| Formula | Symmetry | System | experiment | Theory | Result |
|---|---|---|---|---|---|
| InAlN2 | Pna21 | - | - | r²SCAN | formation enthalpy -0.85 eV per atom |
| AuLi$_{2}$Sb | No. 160 | - | AuLi2Sb (F-43m): volume = 16.71 Å³/atom (diffraction) | r²SCAN+rVV10 | cell volume per atom 19.6 Å³ per atom |
| WNaSbO$_{6}$ | No. 146 | - | - | r²SCAN | cell volume per atom 12.2 Å³ per atom |
| defect chalcopyrite zinc indium selenide | - | temperature: 300, bands: hse06, carriers: holes, doping: 19 | - | r²SCAN's bands fitted to HSE06's (with spin-orbit coupling) | E$_{g}$ of the adopted band structure in HSE06 with spin-orbit interaction 1.82 eV |
| zinc diphosphide | No. 33 | carriers: holes, per-atom: 0.05 | - | r²SCAN | superconducting T$_{c}$ at 0.05 holes/atom (r2SCAN) 8.6 K; anisotropic T$_{c}$ at a doping of 0.05 holes per atom (r2SCAN) 9.0 K; EPC constant λ at a p-type doping level of 0.05 holes/atom (r2SCAN) 0.72; logarithmic average phonon frequency ω$_{log}$ at 0.05 holes per atom in r2SCAN 21.9 meV |
| Na$_{4}$Si$_{3}$B$_{3}$O$_{12}$Cl | No. 218 | - | - | r²SCAN+rVV10 | cell volume per atom 12.4 Å³ per atom |
| iodine(V) oxide | No. 60 | - | - | r²SCAN, of the electrons alone, at long wavelengths | linear birefringence 0.262; optical refractive index 2.158 |
| Ag$_{2}$Sc | No. 139 | - | - | GGA-PBEsol | calculated density 8.01 g/cm³; density of states at the Fermi level 0.39 per eV per atom |
| IrTlS$_{2}$ | No. 166 | - | - | r²SCAN+rVV10 | cell volume per atom 20.1 Å³ per atom |
| ordered Rb$_{0.5}$Na$_{0.5}$H | No. 166 | - | - | r²SCAN+rVV10 | cell volume per atom 19.4 Å³ per atom |
| hafnium(IV) sulfide | No. 87 | - | - | r²SCAN | formation enthalpy -1.75 eV per atom |
| Lu$_{2}$H$_{3}$Br$_{2}$ | No. 166 | - | - | r²SCAN+rVV10 | formation enthalpy -1.10 eV per atom |
| ilmenite-type MnZnO$_{3}$ | - | - | - | r²SCAN+U | formation enthalpy -1.82 eV per atom |
| CaB$_{2}$C$_{6}$ | No. 191 | - | - | r²SCAN+rVV10 | magnetic moment 0.00 μB/atom |
| Na6MgCH4Cl8 | F-43m | - | - | GW (G0W0@r²SCAN) | calculated energy gap 8.42 eV |
| InCaSrN | No. 59 | - | - | r²SCAN+rVV10, from the optical spectrum | ħω_p (Drude) 2.58 eV |
| Al$_{8}$CdAg | No. 99 | - | - | linear response in r²SCAN | electron-phonon coupling constant λ 0.43 |
| Fe4ZnB4 | P-4m2 | - | - | r²SCAN | bulk modulus 191 GPa |
| orthorhombic calcium dichloride | No. 58 | - | volume = 28.09 Å³/atom (diffraction) | r²SCAN | cell volume per atom 28.1 Å³ per atom |
| zircon-type lutetium vanadate | No. 141 | - | - | r²SCAN | high-frequency relative permittivity 4.14; frequency of the softest optical mode at the Brillouin-zone center 97 cm-1; maximum zone-center phonon frequency with LO-TO splitting 972 cm-1; mean wavenumber of the polar vibrational modes 212 cm-1 |
| MoW$_{2}$Cs$_{6}$O$_{12}$ | No. 15 | - | - | HSE | calculated energy gap 5.97 eV |
| IrLaGe$_{3}$ | No. 107 | - | - | r²SCAN | calculated density 9.12 g/cm³; formation energy with respect to competing phases -57 meV/atom; E$_{coh}$ 5.31 eV per atom; density of states at the Fermi level 0.28 per eV per atom |
| LaPbNaCl$_{6}$ | No. 143 | - | - | r²SCAN | high-frequency relative permittivity 3.89 |
| Co$_{2}$UB$_{2}$ | No. 139 | - | - | PBEsol, harmonic | PBEsol frequency of the lowest zone-center optical mode (imaginary given as negative) 167 cm-1; PBEsol maximum zone-center phonon frequency without the nonanalytic term 538 cm-1; min ω$_{ph}$(q) over cell-doubling q (PBEsol, < 0 if imaginary) 94 cm-1; most negative phonon frequency (PBEsol, 0 if no imaginary modes) 0 cm-1; maximum lattice vibrational frequency at the PBEsol level 555 cm-1; average phonon frequency (PBEsol) 304 cm-1 |
| Sc$_{4}$BCl$_{6}$ | No. 55 | - | volume = 23.41 Å³/atom (diffraction) | r²SCAN+rVV10 | cell volume per atom 23.3 Å³ per atom |
| BeLi$_{2}$Si | No. 194 | - | - | GGA-PBEsol | room-temperature resistivity 19.3 uOhm cm |
| HgCuSCl | No. 10 | - | - | r²SCAN+D4 | magnetic moment 0.00 μB/atom |
| HoScB4 | P6/mmm | - | - | r²SCAN | ħω_p (r²SCAN) 5.24 eV; r2SCAN square-wire resistivity ρ (w = 8 nm, T = 300 K) 22.3 uOhm cm; phonon-limited resistivity at 77 K from the Ziman formula (r2SCAN) 0.89 uOhm cm; temperature coefficient of the phonon-limited resistivity at 300 K 0.50 % per K; electron transport lifetime τ$_{tr}$ at 300 K (Drude model, r2SCAN) 14.3 fs; resistivity ratio of the least conductive to the most conductive direction at the r2SCAN level 1.33 |
| SiSb | No. 129 | - | - | GGA-PBEsol | formation enthalpy 0.31 eV per atom |
| Ga$_{2}$LiGe$_{2}$ | No. 156 | - | - | GGA-PBEsol | ω$_{ln}$ 13.6 meV; London penetration depth λ$_{L}$ in the clean limit 53 nm; intrinsic coherence length ξ$_{0}$ 607 nm; superconducting gap anisotropy on the Fermi surface 18 %; λ⟨ω²⟩ 187 meV² |
| Ir$_{2}$RhLuB$_{2}$ | No. 65 | - | - | r²SCAN+rVV10 | largest principal value of the plasma frequency tensor 6.42 eV; plasma frequency anisotropy (ω$_{p}$,max − ω$_{p}$,min) 3.45 eV |
| ε-SnAg$_{3}$ | - | - | density = 9.83 g/cm³ (aged filings) | r²SCAN | calculated density 9.76 g/cm³; formation energy with respect to competing phases 19 meV/atom; E$_{coh}$ 2.95 eV per atom; density of states at the Fermi level 0.26 per eV per atom |